DFT results

GGA-PBEsol gives monoclinic Ag2Au2CsP2Rb (C2) (remark: doubtful) an average high-frequency dielectric constant of 9.949 and a mean long-wavelength refractive index of 3.154.
r2SCAN+rVV10 predicts that tetragonal MgRhSc (I4mm) has an intraband plasma frequency ωp (isotropic average) of 1.655 eV, an in-plane Drude plasma frequency of 1.418 eV, an orientationally averaged ρλ figure of merit of 68.96 10⁻¹⁶ Ω m² and a ρλ perpendicular to the c-axis of 93.08 10⁻¹⁶ Ω m².
PET-OMat-S (machine-learned potential) gives orthorhombic HfMn3Ti2V6 (Immm) (-1.2% biaxial strain in the (001) plane) an atomic volume of 14 Å^3/atom.
r²SCAN predicts that zircon (O4SiZr) (remark: without LO-TO splitting) has a highest optical phonon frequency at Γ of 1014 cm-1. In experiments on it, the highest zone-centre phonon is 1008 cm⁻¹ (zircon, tetragonal, Raman spectroscopy).